DFT results

We ran HSE06+D3 on Nb2O5 in P-1 (at 8 GPa) and found that its calculated electronic band gap is 3.69 eV. As measured, Nb2O5 (phase not stated) has a band gap of 3.4 eV (n-type).
We ran DFT-r2SCAN on LaCuSb2O7Cl in P4/mmm, No. 123 (at 3 GPa) and found that its spin polarization near the Fermi level is -63.46 % and its largest local magnetic moment (spin contribution) is 0.693 μB.
We ran SG4 on Sn6Si3C in I-4m2, No. 119 (at 2 GPa) (remark: doubtful) and found that its electronic density of states near the Fermi level (within about 0.2 eV) is 0.201 states/eV per atom.
When NaAlSe2 in I4/mcm is calculated with DFT-PBEsol, the formation enthalpy is -1.01 eV atom⁻¹.
When TiCoGeSi in Pmn2_1, No. 31 is calculated with RPA@r2SCAN, the formation enthalpy is -0.31 eV atom⁻¹.
We ran DFT-r2SCAN on Nb5Pt2 in I4/mmm, No. 139 and found that its elastic stiffness c33 is 289.9 GPa, its elastic stiffness c44 is 38.78 GPa, its polycrystalline Poisson's ratio ν (Hill average) is 0.385, its longitudinal sound speed in the polycrystalline material is 4.771 km/s, its aggregate shear-wave velocity VS is 2.066 km/s and its θD^el is 268.3 K.
We ran DFT (LDA) on 9R perovskite BaSiO3 (+1.5% biaxial strain in the (0001) plane, other dimensions held) and found that its calculated electronic band gap is 3.02 eV.
We ran rVV10 on In2Pd6B in Fm-3m and found that its electronic density of states near the Fermi level (within about 0.2 eV) is 0.385 states/eV per atom.
When Rh7Co in Fm-3m is calculated with DFT-HSE06 (remark: not the ground state; without LO-TO splitting), the highest-frequency Γ mode without LO–TO splitting is 252 cm⁻¹.
We ran rVV10 on OsSe2Br12 in C2/m, No. 12 and found that its net magnetization is 0.13 μB per atom.
When IrInS4 in P2/m is calculated with PET-MAD-S 1.6 (machine-learned potential) (remark: without LO-TO splitting), the highest-frequency Γ mode without LO–TO splitting is 416 cm⁻¹.
When Cd2In2O5 in R3m, No. 160 is calculated with DFT-PBEsol, the volume per atom is 14.7 Å³/atom.
We ran DFT-r2SCAN on TiNb2TaSi4 in Pmm2, No. 25 (remark: doubtful: it relaxed to a cell whose proportions differ from the given one's by over 8%) and found that its formation enthalpy is -0.37 eV atom⁻¹.
We ran PET-OMat-S (machine-learned potential) on MnNi2Sb in P4/mmm, No. 123 and found that its volume per atom is 13.6 Å³/atom. Experiment gives MnNi2Sb (Fm-3m) a volume of 13.50 Å³/atom (diffraction).
We ran TASK on Sr2HfPtO6 in Fm-3m (at 10 GPa) (remark: doubtful) and found that its hole conductivity effective mass (directional harmonic mean) is 1.601 mₑ.
When Y2Ru3Li in R-3m, No. 166 is calculated with DFT-r2SCAN, the theoretical density is 7.648 g/cc, the average nearest-neighbour interatomic distance is 2.783 angstrom, the unit-cell parameter a is 5.253 angstrom, the lattice constant c is 13.30 angstrom and the ⟨dNN⟩ (Li site, 6-fold coordination) is 2.685 angstrom.
We ran DFT-r2SCAN on Mo2Ni2Ge3Si in Pm, No. 6 and found that its volume per atom is 14.7 Å³/atom.
We ran DFT-HSE06 on Na2SrSiSe4 in I-42m, No. 121 and found that its volume per atom is 27.2 Å³/atom.
When fluorite-type CoSi2 in Fm-3m is calculated with WC, the volume per atom is 12.5 Å³/atom. In the lab, it shows a volume of 12.87 Å³/atom (diffraction).
We ran DFT-HSE06 on La6Sn3Se2 in I4/mmm, No. 139 and found that its calculated electronic band gap is 0.00 eV.
When MnCo2Pt4Ni in P2/m, No. 10 is calculated with DFT-r2SCAN, the net magnetization is 1.27 μB per atom.
When Cd2SnPbP3As in P1 is calculated with MACE-MPA-0 (machine-learned potential), the GH is 16.00 GPa, the Young's modulus (Voigt–Reuss–Hill average) is 43.48 GPa, the polycrystalline Poisson's ratio ν (Hill average) is 0.359, the longitudinal sound speed in the polycrystalline material is 3.697 km/s, the aggregate shear-wave velocity VS is 1.734 km/s and the θD^el is 191.3 K.
We ran PET-OMat-S+D3(BJ) (machine-learned potential) on Hf4ZrS6Se4 in P3m1, No. 156 and found that its formation enthalpy is -1.56 eV atom⁻¹.
We ran rVV10 on C8H2Cl4O4 in C2/m, No. 12 and found that its conduction-band effective mass is 2.12 mₑ.